DFT results

At the r²SCAN level, BaLu₂Te₄ [Pnma] shows a calculated bandgap of 1.09 eV. According to HSE, Sr₂VO₄ [Fd3̄m] has a calculated bandgap of 1.97 eV. In the lab, Sr2VO4 (I4/mmm) shows a band gap of 0.2 eV (film, optical conductivity). At the HSE level, ZnSnAsP [I2₁2₁2₁] shows a calculated bandgap of 1.20 eV. According to revTPSS, Fe₅Al₄Si [R3̄m] has a calculated bandgap of 0.00 eV. According to HSE, Y2GaTe [R-3m] has a calculated bandgap of 0.00 eV. According to r2SCAN+rVV10, LiDyOSe [P4/nmm] (remark: 4f levels left out) has a calculated bandgap of 3.12 eV. According to r2SCAN+rVV10, Cs7O2I3 [Cmmm] has a calculated bandgap of 1.20 eV. According to DD-r2SCANH with spin-orbit coupling, 2H-WS2 [P63/mmc] has a calculated bandgap of 1.52 eV. Experimentally, it has a band gap of 1.4 eV (indirect, bulk). At the r²SCAN level, PbSc₄Se₃ [I4/mmm] shows a calculated bandgap of 0.00 eV. At the GGA-PBEsol level, Mn₈Ge [I4/mmm] shows a calculated bandgap of 0.00 eV. At the HSE06 with spin-orbit coupling level, Cu2CdSiTe2S2 [C2] shows a calculated bandgap of 1.59 eV. At the HSE level, GdH₂Cl [R3̄m] shows a calculated bandgap of 2.54 eV. At the HSE level, Ca2Fe2N3 [C2/m] shows a calculated bandgap of 1.40 eV. At the HSE level, palladium sulfite [P2₁/m] shows a calculated bandgap of 2.37 eV. According to HSE, Y₂ScN₃ [Immm] has a calculated bandgap of 1.02 eV. At the r2SCAN+rVV10 level, Ba₃Bi₅ [Fdd2] shows a calculated bandgap of 0.00 eV. At the HSE level, 6H-perovskite Ba₃MgSb₂O₉ shows a calculated bandgap of 4.82 eV. According to r2SCANh, wurtsalt ZnZrN2 [P3m1] has a calculated bandgap of 3.18 eV. At the r2SCAN+rVV10 level, SrCu₂GeS₄ [I4̄2m] shows a calculated bandgap of 1.03 eV. Experiment gives SrCu2GeS4 (trigonal) a band gap of 2.8 eV. At the HSE level, Sr₆N₃ClF₂ [P3̄m1] shows a calculated bandgap of 2.65 eV. At the r2SCAN+rVV10 level, Sr₂La₂O₅ [Cmce] shows a calculated bandgap of 3.90 eV. According to HSE, Zn₈TeSe₇ [F4̄3m] has a calculated bandgap of 2.06 eV. At the DD-r2SCANH with spin-orbit coupling level, monoclinic strontium aluminate shows a calculated bandgap of 8.01 eV. When it is measured, the band gap is 6.5 eV. According to r2SCANh, SrZn₂O₃ [Immm] has a calculated bandgap of 2.77 eV. According to r²SCAN, CuZnGaTe₃ [Cm] has a calculated bandgap of 0.54 eV. According to HSE, YSc3O6 [P21/m] has a calculated bandgap of 4.27 eV. At the HSE level, TiGeO₄ [Cmmm] shows a calculated bandgap of 2.90 eV. According to HSE, La₂Ti₂SiO₉ [C2/m] has a calculated bandgap of 4.25 eV. At the PBE0 level, baddeleyite-type scandium oxyfluoride shows a calculated bandgap of 7.22 eV. At the r²SCAN level, strontium orthogermanate [I4/mmm] shows a calculated bandgap of 3.54 eV. At the HSE level, Ba₂InO [Cmcm] shows a calculated bandgap of 0.00 eV. At the HSE level, CdZr₂O₅ [Cmcm] shows a calculated bandgap of 5.13 eV.